DFT results

AM05 predicts that HfSi4Ti2W (Pm) has an average DOS within approximately ±0.2 eV of the Fermi level of 0.564 states/eV per atom.

PBE+D3(BJ) predicts that antimony(III) selenide (Pnma) (under biaxial strain of +2% in the (100) plane, other dimensions fixed) (remark: doubtful) has an average electron effective mass of 0.33 m_0. When unstrained Sb2Se3 (Pnma) is measured, the electron mass is 2.2 m_e.

PET-OMat-S (machine-learned potential) gives SSeSn (Cm) an atomic volume of 26.0 Å³/atom.

r²SCAN predicts that CsNi2O3 (C2/m) has a maximum local spin moment of 1.380 μ_B.

r²SCAN gives KNbSe3 (R3m) (under 1.5 GPa) an atomic volume of 26.7 Å³/atom.

RPBE predicts that Cu (Fm-3m) has an atomic volume of 12.5 Å³/atom. In experiments on it, the volume is 11.79 Å³/atom (293 K, diffraction).

GGA-PBEsol gives AgF6KV (F-43m) an atomic volume of 16.6 Å³/atom.

GGA-PBE gives FeGaO3 (R32) (remark: not the ground state) an atomic volume of 10.4 Å³/atom.

SCAN predicts that KBiNb2O6 (P4/mmm) (at 10 GPa) has an average DOS within approximately ±0.2 eV of the Fermi level of 0.397 states/eV per atom.

PBE0 gives GeHfO3 (Amm2) a calculated VBM–CBM gap of 4.23 eV.

CHGNet 0.3.0+D3(BJ) (machine-learned potential) predicts that Mo2SeTe3 (P3m1) ((0001)-plane biaxial strain: -0.75%) has an E_strain of 1.341 meV/atom and a mean in-plane stress (negative in compression) of -1.190 GPa.

GGA-PBE gives AlMn8Nb3 (P3m1) (under biaxial strain of -3% in the (0001) plane, other dimensions fixed) (remark: doubtful) an E_strain of 41.91 meV/atom.

GGA-PBE predicts that Al2InN4Sc (P1) (P1-ordered, unlike-pair fraction 67%) has a density of 4.408 g/cm3, an average nearest-neighbour interatomic distance of 1.956 Å, an a of 6.136 Å, a unit cell dimension b of 6.794 Å and a lattice parameter c of 8.408 Å.

PBE+D3(BJ) predicts that PbHgSeTe (R3m) has an atomic volume of 35.3 Å³/atom.

GGA-PBEsol predicts that O5WZr (I4mm) (remark: doubtful) has a hole eff. mass (directional harmonic avg.) of 1.562 m_0.

MACE-MPA-0 (machine-learned potential) predicts that GaSiGe2 (P1) (P1 order with 62% unlike pairs) has a ΔE_f of 0.21 eV atom⁻¹.